Experiment gives NbO2 (I41/a) a volume of 11.71 Å³/atom (diffraction). rutile niobium dioxide was studied in MACE-MPA-0 (machine-learned potential), where its volume equals 12.2 Å³/atom. In experiments on KSn4P3O12 (R3c), the volume is 16.74 Å³/atom (293 K, diffraction). KSn4P3O12 (R3c) was studied in PBE, where its volume equals 18.5 Å³/atom. Within PET-MAD-S 1.6 (machine-learned potential), rhombohedral BiPtSb (R3) (ε_biax = -1% in the (0001) plane) is found to have a volume of 24.1 Å³/atom. In experiments on unstrained MgTe (P63mc), the volume is 33.00 Å³/atom (diffraction). Within PBE, wurtzite magnesium telluride (ε_biax = -1% in the (11-20) plane) is found to have a volume of 34.1 Å³/atom. rhombohedral Bi2Ge2Te5 (R3m) (ε_biax = +2.25% in the (0001) plane) was studied in LDA, where its volume equals 31.0 Å³/atom. Within PBE, orthorhombic ordered Mg0.5Zn0.5O (Cmmm) is found to have a volume of 12.8 Å³/atom. orthorhombic ordered Cd0.1Zn0.9 (Amm2) (2.5 GPa) was studied in LDA, where its volume equals 13.9 Å³/atom. In experiments on NaHF2 (R-3m), the volume is 11.98 Å³/atom (diffraction). NaHF2 (R-3m) was studied in RPBE, where its volume equals 13.4 Å³/atom.